Computed values

Task: estimate the QSGW with the vertex result for GaGeO3 in P-31m, no. 162.
Answer: bandgap E_g (QSGW + vertex) 5.57 eV and minimum direct band gap from QSGW with vertex corrections 5.65 eV

Task: estimate the vdW-DF3-opt2 result for 2H-MoSe2.
Answer: formation energy per atom -0.68 eV/atom
Experiment gives it a formation enthalpy of -234.2 kJ/mol, or -0.8091 eV/atom (powder, 298.15 K, fluorine-combustion calorimetry).

Q: What does r²SCAN+rVV10 give for Rb2S5 in P212121, no. 19?
A: The G is 8 GPa and the Young's modulus of elasticity is 21 GPa.

Task: estimate the a learned potential, on slabs that it relaxed and DFT didn't result for ordered Ga0.2Al0.8Sb in Imm2, no. 44.
Answer: weighted surface energy ⟨γ⟩ from the Wulff construction (slabs optimised with an ML potential, not with DFT) 0.77 J m-2, surface area share of the dominant form in the equilibrium morphology (slabs relaxed by ML potential, not DFT) 62 %, equilibrium morphology flatness from MLFF-optimised slabs without DFT re-optimisation 1.04, elongation of the equilibrium crystal shape from slabs relaxed with a machine-learned potential rather than DFT 1 and Wulff particle sphericity Ψ (surface slabs relaxed by a machine-learning force field, not DFT) 0.91

Task: estimate the RPBE result for the (113) surface of Sc2RhGa8 in P4/mmm (remark: on (113), next to Ga and Sc).
Answer: RPBE energy of N2 fragments coadsorbed on neighboring sites -0.16 eV

Task: estimate the PBE0 result for HgMg16Sr7O24 in Fmmm, no. 69 (without spin polarization).
Answer: density 4.53 g/cm3

Task: estimate the r2SCAN result for Co4ZrHfB4 in P4/mmm, no. 123.
Answer: elongation of the equilibrium crystal habit 1, ECS flatness 1.22, surface area fraction of the dominant form on the equilibrium crystal shape 40 %, area-averaged γ of the equilibrium crystal shape (ECS) 2.91 J m-2, formation energy ΔE_f for a 5 nm crystallite -0.388 eV/atom and Wulff crystal sphericity 0.95

Q: What does HSE06 give for stannite ZnCu2SiTe4 in I-42m, no. 121?
A: The computed E_g (direct) is 1.17 eV, the density is 5.64 g/cm3 and the energy above the convex hull of competing phases is -7 meV/atom.
Experimentally, it has a band gap of 1.47 eV (stannite, 300 K, direct) and a density of 5.77 g/cm³ (stannite, 300 K, X-ray).

Q: What does r2SCAN give for a (121) slab of Au4V in I4/m, no. 87?
A: The vacuum work function is 4.81 eV.

Task: estimate the r2SCAN result for Zr5Ge2C3 in R-3m.
Answer: magnetic moment 0.00 μ_B/atom

Task: estimate the r2SCAN result for pyrochlore Ru2Cd2O7.
Answer: atomic volume 11.8 Å³/atom

Task: estimate the r2SCAN result for Ag3Cu4 in I4/mmm, no. 139.
Answer: surface energy of the most stable facet and termination 1.01 J m-2 and work function Φ for the most stable facet and termination 4.20 eV

Task: estimate the r2SCAN result for Pb3SnTe4 in P4/mmm.
Answer: G 27 GPa and Young's modulus of elasticity 67 GPa

Task: estimate the r2SCAN result for TaCu2KSe4 in Ama2, no. 40.
Answer: magnetic moment 0.00 μ_B/atom

Task: estimate the r2SCAN result for Heusler AlMnFe2 (without spin polarization).
Answer: formation energy per atom 0.31 eV/atom

Task: estimate the a search for hops corrected in HSE06 (with a learned potential, which alone relaxed some or all structures) result for RbK2TbV2O8 in P-3m1.
Answer: E_m (Cu_i, lowest-barrier path, HSE06) 0.698 eV

Q: What does r²SCAN+rVV10 give for chalcopyrite BeGeP2?
A: The proportion of the equilibrium crystal habit covered by {001} faces is 2 %.

Task: estimate the r2SCAN result for Ti5Mn7 in P-3m1 (no spin).
Answer: atomic volume 12.9 Å³/atom

Q: What does r2SCAN give for Ni5MgAs2 in P21/m, no. 11?
A: The formation energy per atom is -0.22 eV/atom.

Q: What does r2SCAN give for Zr4ON3 in Cmmm?
A: The density is 7.25 g/cm3, the energy above the convex hull of competing phases is 78 meV/atom, the atomization energy per atom is 7.11 eV/atom and the DOS at E_F is 0.34 per eV per atom.

Q: What does r²SCAN+rVV10 give for Hf4RbS8 in R-3m, no. 166?
A: The density is 4.81 g/cm3, the energy above the convex hull of competing phases is -1 meV/atom, the atomization energy per atom is 5.85 eV/atom and the DOS at E_F is 0.32 per eV per atom.

Task: estimate the r2SCAN result for alpha-Cu3As2O8 in P21/c, no. 14.
Answer: formation energy per atom -1.08 eV/atom
As measured, it has a formation enthalpy of -1522.6 kJ/mol, or -1.2139 eV/atom (298 K).

Q: What does r2SCAN give for AgScGe in P-62m, no. 189?
A: The G is 60 GPa and the Young's modulus of elasticity is 150 GPa.

Task: estimate the r2SCAN result for the (110) surface of Ag2ZnIn2S5 in I-42d.
Answer: surface energy 0.44 J m-2